Calculated properties

formula & symmetry & case & functional & remark & result & expt. \\
\hline
Mg$_{3}$GaAlN$_{4}$ & Cc, no. 9 & neutral magnesium monovacancy (V$_\text{Mg}$) (site 1 of 3), 36-atom supercell & BEEF-vdW & doubtful: the moment doesn't fit the electron count, so bands are partly filled on this k-mesh & computed widest gap near the Fermi level 2.316 eV; computed gap between filled and empty levels 0.000 eV & - \\
Ca2FePbO6 & P21/c & Na substituting for Ca, 1 in 8 & r2SCAN & not the ground state; doubtful & computed widest gap near the Fermi level 0.362 eV & - \\
ordered SnS$_{1.2}$Se$_{0.8}$ & P3m1, no. 156 & - & HLE17 & - & computed widest gap near the Fermi level 0.985 eV; computed gap between filled and empty levels 0.985 eV & SnS1.2Se0.8 (alloy, P-3m1): optical gap = 1.71 eV (300 K, piezoreflectance) \\
ordered Ga$_{0.875}$Al$_{0.125}$P$_{0.75}$As$_{0.25}$ & Cmm2, no. 35 & neutral gallium monovacancy (V$_\text{Ga}$) (site 5 of 5), 32-atom supercell & HSE06 & - & computed widest gap near the Fermi level 1.530 eV; computed gap between filled and empty levels 0.000 eV & - \\
γ-Ge$_{3}$N$_{4}$ & - & - & DD-r2SCANH & - & computed widest gap near the Fermi level 3.795 eV; computed gap between filled and empty levels 3.795 eV & - \\
Pb$_{7}$S$_{2}$Se$_{2}$Te$_{3}$ & C2/m, no. 12 & neutral lead antisite on the sulfur site (Pb$_\text{S}$), 42-atom supercell & HISS & - & computed widest gap near the Fermi level 0.281 eV; computed gap between filled and empty levels 0.281 eV & - \\
ordered In$_{0.5}$Al$_{0.5}$P$_{0.375}$As$_{0.625}$ & Cm, no. 8 & cadmium substituting for indium (Cd$_\text{In}$) (site 2 of 4), substitution level 1/8 & optB88-vdW & - & computed widest gap near the Fermi level 0.875 eV; computed gap between filled and empty levels 0.000 eV & - \\
ordered Mg$_{0.75}$Zn$_{0.25}$O & C2/m, no. 12 & neutral oxygen monovacancy (V$_\text{O}$) (site 2 of 4), 32-atom supercell & DD-r2SCANH & - & computed widest gap near the Fermi level 4.457 eV; computed gap between filled and empty levels 4.457 eV & - \\
Ba$_{2}$TlPCl$_{2}$ & P$\bar{6}$m2, no. 187 & neutral chlorine antisite on the phosphorus site (Cl$_\text{P}$), 24-atom supercell & AM05 & - & computed widest gap near the Fermi level 0.770 eV; computed gap between filled and empty levels 0.128 eV & - \\
Si$_{6}$CGe$_{5}$ & C222, no. 21 & - & r2SCANh & - & computed widest gap near the Fermi level 0.773 eV; computed gap between filled and empty levels 0.773 eV & - \\
wurtzite-stannite Ag$_{2}$HgSnS$_{4}$ & - & chlorine substituting for sulfur (Cl$_\text{S}$) (site 2 of 3), substitution level 1/16 & HSE06 & - & computed widest gap near the Fermi level 0.952 eV; computed gap between filled and empty levels 0.000 eV & undoped Ag2HgSnS4 (wurtzite-stannite, Pmn21): band gap = 1.32 eV \\
BiIn$_{2}$SbTe$_{6}$ & Cm, no. 8 & selenium substituting for tellurium (Se$_\text{Te}$) (site 6 of 6), substitution level 1/18 & mTASK & - & computed widest gap near the Fermi level 0.404 eV; computed gap between filled and empty levels 0.404 eV & - \\